DFT results

We ran PBEsol on Mg3CdZn2O6 [Cm] (remark: doubtful) and found that its hole effective mass (harmonic mean over directions) is 1.287 mₑ.
When A15 Nb₃Sn [#223] is calculated with r2SCAN (remark: doubtful: it includes the strain energy of another functional's geometry), the formation energy from the elements is -0.23 eV per atom. As measured, NbSn0.3333 (alloy, Pm-3n) has a formation enthalpy of -21.59 kJ/mol (298 K, Knudsen effusion mass spectrometry at high temperature).
We ran r2SCAN on TiNbRu4Al2 [R-3m] and found that its electronic density of states near the Fermi level (within about 0.2 eV) is 0.531 states/eV per atom.
We ran revPBE+D3(BJ) on the point defect Sn_{In} in Zn₃InGaO₆ [#160] (1 out of 4) (remark: doubtful: it includes the strain energy of another functional's geometry) and found that its substitution energy is 0.68 eV.
When Sb₂SeTe₂ [#160] is calculated with LDA, the volume is 29.2 Å³/atom. When Sb2SeTe2 (R-3m) is measured, the volume is 30.32 Å³/atom (302 K, diffraction).
We ran PBE+D3(BJ) on a sheet of VOCl [Pmmn] (1 layer) and found that its electronic density of states near the Fermi level (within about 0.2 eV) is 0.751 states/eV per atom, its spin polarization near the Fermi level is 100 % and its maximum spin magnetic moment on a single atom is 1.880 Bohr magnetons.
When a (100)-oriented surface of AgCuIn₄ [#97] (d_slab = 10.3 Å) is calculated with PBE, the work function is 3.87 eV.
We ran PBE+D3(BJ) on the point defect V_{Se}⁰ (next to 3 W) in TaWS₂Se₂ [#156] (24 atoms per supercell) and found that its electronic density of states near the Fermi level (within about 0.4 eV) is 0.413 states/eV per atom.
When the point defect Liᵢ⁰ in ZnSnO₃ [#155] (relative to the pure elements, supercell of 40 atoms) is calculated with PET-OMat-S (machine-learned potential), the E_form is -1.16 eV.
We ran PBEsol on the point defect Si_{Al} in Ag₆AlBi [#25] (1 out of 4) and found that its electronic density of states near the Fermi level (within about 0.4 eV) is 0.283 states/eV per atom.
When ordered Cs₂Hf₀.₅Zr₀.₅I₄Br₂ [#12] is calculated with PBEsol, the mean nearest-neighbour (NN) separation for iodine is 2.850 Å and the mean nearest-neighbour (NN) separation for bromine is 2.588 Å.
When a (010)-oriented surface of AgCuS [#62] (d_slab = 7.9 Å) is calculated with PBEsol, the γ_surf is 0.35 J m-2.
We ran PBE+D4 on the (001) surface of In2B [Pnnm] (3.8 Å film) (remark: doubtful: it includes the strain energy of another functional's geometry) and found that its γ_surf is 0.78 J m-2.
We ran PBEsol on a (110)-oriented surface of tetragonal AgGaS₂ (d_slab = 6.0 Å) and found that its electron affinity χ is 4.22 eV.
When a neutral Sn vacancy (site 1 of 3) in Sn3Ge5 [R3m] (32-atom cell) is calculated with PBEsol, the electronic density of states near the Fermi level (within about 0.4 eV) is 0.250 states/eV per atom.
When CrSn₂ [#180] is calculated with PET-OMat-S (machine-learned potential), the bulk modulus B_0 is 72 GPa.
We ran PET-OMat-S (machine-learned potential) on a neutral Cu interstitial in Ge3Si [P3m1] (36-atom cell, Ge-rich) and found that its E_form is 1.35 eV.
When the point defect Zn_{Ga} (6-fold site) in alpha-Ga₄GeO₈ (1 out of 8) is calculated with PBE, the net spin magnetization integrated over the cell is 0.999 Bohr magnetons and the maximum spin magnetic moment on a single atom is 0.157 Bohr magnetons.
We ran r2SCAN on SnHf3O8 [P2] and found that its volume is 12.1 Å³/atom.
When YTaC₂ [#166] is calculated with PBE (remark: doubtful: it includes the strain energy of another functional's geometry), the formation energy from the elements is -0.56 eV per atom.
We ran MACE-MPA-0 (machine-learned potential) on a neutral O interstitial in Ta2NbN3 [P-62c] (36-atom cell, from the pure elements) and found that its E_form is -2.20 eV.
When the (110) surface of Heusler Co2MnGa [Fm-3m] (6.0 Å film) is calculated with PBEsol, the net magnetization is 1.17 μ_B/atom.
We ran AM05 on a (112̄0)-oriented surface of ordered In₀.₅Ga₀.₅P [#156] (d_slab = 8.1 Å) and found that its ionization potential is 5.25 eV.
We ran r2SCAN on ordered Hf₀.₅Zr₀.₅WSi₂ [#6] and found that its a-axis length is 6.235 Å, its unit-cell edge length b is 4.040 Å, its c lattice constant is 9.954 Å, its calculated density is 9.936 g/cm^3, its mean NN distance is 2.555 Å and its cell angle beta (conventional cell) is 91.78 °.
When a (110)-oriented surface of Sr₂SnBiP₂ [#99] (d_slab = 12.6 Å) is calculated with PBE, the work function is 3.69 eV.
We ran HSE06 on a free-standing 2D crystal of HfS₂ and found that its computed E_gap is 2.00 eV.
We ran rev-vdW-DF2 on the point defect Ta_{Mo} in MoO₃-II [#11] (1 out of 8) and found that its net spin magnetization integrated over the cell is 1 Bohr magnetons and its maximum spin magnetic moment on a single atom is 0.497 Bohr magnetons.
We ran PBE on a thin (001)-oriented layer of LuN (~10 Å thick, outermost Lu replaced by Sc) and found that its mean NN distance is 2.214 Å, its geometric thickness (center to center of the outermost atoms) is 6.878 Å and its nearest-neighbor distance between a substituted site and the rest of the film is 2.189 Å.
When the point defect As_{S} in rhombohedral Cr₂S₃ (1 out of 18) is calculated with PET-OMat-S (machine-learned potential), the substitution energy is 1.46 eV.
We ran r2SCAN on ordered Ga₀.₅Al₀.₅As [#160] and found that its computed E_gap is 1.46 eV.
When hexagonal La₂O₂S is calculated with LDA, the computed largest spacing between adjacent energy levels near the Fermi level is 2.884 eV and the computed energy of the lowest unoccupied state relative to the highest occupied state is 2.884 eV.
When a (112̄0)-oriented surface of ordered NiP₀.₅As₀.₅ [#187] (d_slab = 7.0 Å) is calculated with PET-OMat-S (machine-learned potential), the γ_surf is 0.67 J m-2.